First-principles data

Crystal, Space group, expt., Theory, Volume [Å³/atom]
Fe₄CuAl₅, "P4/mmm, no. 123", -, r2SCAN, 12.4
HgV₂Te₄, "C2/m, no. 12", -, r2SCAN+rVV10, 27.0
Mg₂TiRh₅B₂, "P4/mbm, no. 127", -, r2SCAN, 12.9
C₅H₁₁NO₅S, "P1̄, no. 2", "volume = 8.80 Å³/atom (115 K, diffraction)", r2SCAN+rVV10, 8.4